{"compound": "Y3Cr8Al28", "space_group": "C2/m", "method": "DFT-r2SCAN", "volume [Å³/atom]": 16.3}
{"compound": "Na3La2CeTe6", "space_group": "C2/m", "method": "r2SCAN+rVV10", "volume [Å³/atom]": 33.9}
{"compound": "Rb2TbYS4", "space_group": "P2/m", "method": "r2SCAN+rVV10", "volume [Å³/atom]": 27.1}
{"compound": "Mg5MnS6", "space_group": "C2/m", "method": "DFT-r2SCAN", "volume [Å³/atom]": 17.6}
{"compound": "LaCuO3", "space_group": "P4/mbm", "method": "DFT-r2SCAN", "volume [Å³/atom]": 11.4, "experiment": "LaCuO3 (P4/mmm): volume 11.59 Å³/atom (diffraction)"}
{"compound": "Cs3RbMg2Cl8", "space_group": "P-3m1", "method": "r2SCAN+rVV10", "volume [Å³/atom]": 34.7}
{"compound": "Ba3NdInS6", "space_group": "R-3c", "method": "r2SCAN+rVV10", "volume [Å³/atom]": 27.1}
{"compound": "Rb2LiRuF6", "space_group": "Fm-3m", "method": "DFT-r2SCAN", "volume [Å³/atom]": 14.0}
{"compound": "La4RuCu3", "space_group": "P4/mmm", "method": "DFT-r2SCAN", "volume [Å³/atom]": 23.8}
{"compound": "AuPSe", "space_group": "Pca21", "method": "r2SCAN+rVV10", "volume [Å³/atom]": 22.1}
{"compound": "Sr3Mn2Cu2Sb4", "space_group": "P-3m1", "method": "r2SCAN+rVV10", "volume [Å³/atom]": 26.6}
{"compound": "ordered LaSe0.75S0.25", "space_group": "Pm-3m", "method": "r2SCAN+rVV10", "volume [Å³/atom]": 27.4}
{"compound": "Ba2V5O8(PO4)4", "space_group": "Cm", "method": "r2SCAN+U", "volume [Å³/atom]": 14.2}
{"compound": "Sr2PdPt4Al3", "space_group": "P-4m2", "method": "DFT-r2SCAN", "volume [Å³/atom]": 19.5}
{"compound": "Rb2SiTe2Se", "space_group": "C2/m", "method": "r2SCAN+rVV10", "volume [Å³/atom]": 37.9}
{"compound": "ordered VGa0.75Al0.25", "space_group": "Pm", "method": "DFT-r2SCAN", "volume [Å³/atom]": 14.5}
{"compound": "RbCuSbCl6", "space_group": "P1", "method": "r2SCAN+U+rVV10", "volume [Å³/atom]": 26.5}
{"compound": "Ni2MnSnO6", "space_group": "R3", "method": "r2SCAN+U", "volume [Å³/atom]": 10.2}
{"compound": "HfTiFe4", "space_group": "F-43m", "method": "DFT-r2SCAN", "volume [Å³/atom]": 13.9}
{"compound": "CaPd3", "space_group": "Pm-3m", "method": "DFT-r2SCAN", "volume [Å³/atom]": 17.1}
{"compound": "Y2CuSi", "space_group": "Amm2", "method": "DFT-r2SCAN", "volume [Å³/atom]": 22.2}
{"compound": "Ba4SrIr", "space_group": "C2/m", "method": "DFT-r2SCAN", "volume [Å³/atom]": 52.1}
{"compound": "AsP2", "space_group": "C2/m", "method": "r2SCAN+rVV10", "volume [Å³/atom]": 23.1}
{"compound": "V4SnC2As", "space_group": "P-6m2", "method": "DFT-r2SCAN", "volume [Å³/atom]": 12.6}